| Crystal | Symmetry | System | Theory | Remark | Mean atomic volume [A^3/atom] | measured |
|---|---|---|---|---|---|---|
| lonsdaleite Si | - | biaxially strained by -2.25% in the (0001) plane | revPBE | - | 19.9 | unstrained Si (Fd-3m): volume 20.02 Å³/atom (diffraction) |
| CdGeP2 | #160 | - | PET-OMat-S (machine-learned potential) | - | 23.9 | CdGeP2 (I-42d): volume 22.15 Å³/atom (diffraction) |
| rock-salt LaAs | Fm-3m | - | CHGNet 0.3.0 (machine-learned potential) | - | 29.0 | volume 28.72 Å³/atom (diffraction) |
| cubic BaCl2 | - | +1% [001] uniaxial strain | PBE+D3(BJ) | - | 32.7 | unstrained BaCl2 (Fm-3m): volume 32.95 Å³/atom (diffraction) |
| Ba2SrTi3O9 | #156 | biaxially strained by -0.75% in the (001) plane | rigid-ion Morse (force field) | doubtful | 12.4 | - |
| Hg2SeTe | R3m | - | PBE+D3(BJ) | - | 32.3 | - |
| RbYS2 | #166 | biaxially strained by -1% in the (11-20) plane | DFT-PBEsol | - | 26.2 | unstrained RbYS2 (R-3m): volume 26.95 Å³/atom (302 K, diffraction) |
| Sc2Zr2O7 | #227 | - | r2SCAN+D3(BJ) | - | 12.0 | - |
| KScTi2O6 | #121 | - | DFT-PBEsol | - | 10.9 | - |
| SiSn | I-4m2 | - | PET-OMat-S (machine-learned potential) | - | 22.0 | - |
| Cd3ZnSSe3 | #8 | - | DFT-PBE | - | 27.5 | - |
| SrCaTi2O6 | Cmmm | - | rigid-ion Morse (force field) | - | 11.7 | - |
| cubic perovskite CsGeI3 | - | - | DFT-PBE | - | 43.6 | CsGeI3 (R3m): volume 42.79 Å³/atom (293 K, diffraction) |
| LiCuS | F-43m | - | PBEsol+D3(BJ) | - | 13.2 | - |
| Pt3PdGe2Si2 | #6 | -0.8% [001] uniaxial strain | DFT-PBEsol | - | 15.5 | - |
| In2AsSb | #115 | - | PBE+D4 | - | 32.0 | - |
| Cd2ZnSe3 | Imm2 | - | Stillinger-Weber (force field) | - | 25.9 | - |
| TiN | - | - | revPBE | - | 9.8 | volume 9.49 Å³/atom (diffraction) |
| GeSi2N4 | #6 | external pressure of 10 GPa | PET-OMat-S (machine-learned potential) | - | 10.8 | - |
| DyFe8CuAl2 | #141 | - | DFT-PBE | - | 13.5 | - |
| Au2GaAlS4 | #82 | - | PET-MAD-S 1.6+D3(BJ) (machine-learned potential) | - | 20.6 | - |
| AlB5P6 | Cm | +1.6% uniaxial strain along [100] | DFT-PBE | - | 13.3 | - |
| YInN2 | #156 | - | DFT-PBEsol | - | 13.4 | - |
| GaN | - | biaxially strained by -1.5% in the (0001) plane | GFN1-xTB (tight binding) | - | 12.7 | unstrained GaN (P63mc): volume 11.52 Å³/atom (diffraction) |
| defect chalcopyrite ZnGa2Se4 | I-4 | - | DFT-PBEsol | - | 23.5 | - |
| TaRuRhCo | #47 | external pressure of 7.5 GPa | DFT-r2SCAN | - | 13.3 | - |
| GaIn2PAs2 | #119 | - | DFT (LDA) | - | 24.6 | - |
| K3Fe2NiF9 | #123 | - | PBE+U | - | 14.3 | - |
| InGaTe2 | #166 | - | CHGNet 0.3.0 (machine-learned potential) | - | 30.1 | - |
| Al2NP | #156 | - | PET-OMAD-S (machine-learned potential) | - | 15.0 | - |
| Ge2ZrTiO6 | #25 | external pressure of 3 GPa | DFT-PBEsol | - | 12.6 | - |
| Zn2SnGeO6 | #146 | biaxially strained by -4.5% in the (0001) plane | rigid-ion Morse (force field) | - | 9.6 | - |